Calculated properties

## CaSnZn₂O₄ [Pmm2]
GGA-PBEsol results
formation energy: -1.70 eV per atom

## WCrSi₄C₆ [P3m1], (0001)-plane biaxial strain: +0.8%
GGA-PBEsol results
lattice constant a: 3.115 Å
lattice constant c: 15.75 Å
density: 5.274 g/cm³
mean distance to the nearest neighbour: 1.910 Å
shortest distance from Si to its first shell of neighbours: 1.883 Å
longest distance from Si to its first shell of neighbours: 1.940 Å

## alpha-ThSi2-type LaSi2 [I41/amd]
r²SCAN results
density of states within about 0.4 eV of the Fermi level: 0.433 states/eV per atom

## Cr₈Ir [I4/mmm], +3% uniaxial deformation along [001]
MVS results
density of states within about 0.2 eV of the Fermi level: 1.016 states/eV per atom

## TiSSe [I2₁2₁2₁]
GGA-PBEsol results
volume: 25.5 Å³ per atom

## C₄H₁₂F₄O₂Se₂Sn₂ [P-1], +1.2% uniaxial deformation along [100]
HSE06+D3 results
remark: doubtful: the cell may not be fully relaxed
electron effective mass: 1.29 electron masses

## hexagonal La₂O₃, strained +3% in shear between [1-100] and [0001]
GGA-PBEsol results
calculated smallest direct gap: 3.856 eV
expt.: La2O3 (C-form, Ia-3): optical gap = 5.6 eV (film, onset of strong absorption, UV absorption edge)

## CoNi₃ [I4/mmm]
GGA-PBEsol results
magnetic moment: 0.90 μB per atom
expt.: Co0.25Ni0.75 (alloy, Fm-3m): saturation moment per atom = 0.89 μB

## ramsdellite TiO₂, -1.2% uniaxial deformation along [001]
GFN1-xTB (tight binding) results
energy relative to the unstrained cell: 0.483 meV/atom
uniaxial stress, positive in tension: -1.303 GPa

## BaO₄ [C2/c]
OFR2 results
remark: doubtful: it includes the strain energy of another functional's geometry
formation energy: -1.17 eV per atom

## MoCu₃Co₂ [P-6m2]
LAK results
density of states within about 0.2 eV of the Fermi level: 0.536 states/eV per atom
spin polarisation near the Fermi level: -21.26 %
largest spin moment on one atom: 2.045 μB

## CrNi6Sn [P4/mmm], +2% uniaxial strain along [001], other dimensions held
GGA-PBEsol results
mean distance to the nearest neighbour: 2.486 Å
shortest distance from Ni to its first shell of neighbours: 2.468 Å
longest distance from Ni to its first shell of neighbours: 2.654 Å

## In₂Ga₄TeS₃Se₂ [Cm], strained +1.5% in shear between [010] and [001]
HSE06+D3 results
calculated smallest direct gap: 1.979 eV
energy relative to the unstrained cell: 0.213 meV/atom
shear stress: 0.154 GPa

## Nb2Sn3Ge [Fdd2]
GGA-PBEsol results
formation energy: -0.19 eV per atom

## Bi2AsSeCl [I-4m2], at 2 GPa
r²SCAN results
volume: 26.9 Å³ per atom

## hcp Cu [P6₃/mmc], (0001)-plane biaxial strain: +4.5%
r²SCAN results
remark: without LO-TO splitting
highest zone-center phonon: 259 cm⁻¹

## MgZn₃Hg₂S₆ [P1]
AM05 results
hole mass (harmonic mean over directions): 0.399 m_e

## Zr₂AgAuCd₄ [Amm2]
MACE-MPA-0 (machine-learned potential) results
formation energy: -0.16 eV per atom

## Na₂Li₂MoO₄ [C2/m]
HISS results
remark: doubtful: differences from other cells or methods may come from unequal k-meshes, smearings or other settings
largest spin moment on one atom: 1.306 μB

## Ti6PdSe2 [P-62m]
HSE results
elastic constant C33: 225.3 GPa
elastic constant C44: 81.87 GPa
Poisson's ratio (Hill average): 0.280
longitudinal speed of sound in a polycrystal: 6.256 km/s
transverse speed of sound in a polycrystal: 3.456 km/s
elastic Debye temperature: 454.9 K

## Hg₃S₂Se [P6₃mc], (0001)-plane biaxial strain: +2%
MS0 results
energy relative to the unstrained cell: 5.848 meV/atom
mean in-plane stress, positive in tension: 1.778 GPa

## Ba₅Zn₆ [P-6m2]
PET-OMat-S (machine-learned potential) results
remark: without LO-TO splitting
highest zone-center phonon: 166 cm⁻¹

## Heusler VCo₂Si
r²SCAN results
volume: 11.2 Å³ per atom

## ε-Fe₃Ge
r²SCAN results
density of states within about 0.2 eV of the Fermi level: 0.533 states/eV per atom
spin polarisation near the Fermi level: -21.67 %
largest spin moment on one atom: 2.681 μB
expt.: ordered moment = 2 μB (hexagonal kagome, Mn3Sn type, for Fe)

## Sr₂Ni₂As₂N [C2/m]
GGA-PBEsol results
elastic Debye temperature: 304.4 K

## TiAlCo₂ [P4/mmm]
SevenNet-l3i5 (machine-learned potential) results
elastic constant C44: 69.64 GPa
Poisson's ratio (Hill average): 0.361
longitudinal speed of sound in a polycrystal: 6.435 km/s
transverse speed of sound in a polycrystal: 2.997 km/s
elastic Debye temperature: 435.9 K

## CoPdGe₂Si₂ [R-3m]
DFT-LDA results
calculated band gap: 0.00 eV

## Ti₃MoCo₂ [P-3m1], lattice parameters set to Ti₃MoRh₂ values
BEEF-vdW results
magnetic moment: 0.06 μB per atom

## orthorhombic BeSiN2 [Pna21], -1.5% biaxial strain in the (010) plane, other dimensions held
DFT-LDA results
hole mass (harmonic mean over directions): 0.774 m_e

## HP1-SiS₂, strained +1.2% in shear between [010] and [100]
HSE06+D3 results
electron effective mass: 0.64 electron masses

## CoCl₂ [Fm-3m]
G0W0+BSE results
remark: not the ground state
binding energy of the lowest direct exciton: 2.845 eV

## MoS₂ [P-6m2]
PBEsol+DMFT results
largest lasting moment of a d shell in the paramagnet: 0.017 μB
largest instantaneous moment of a d shell: 1.725 μB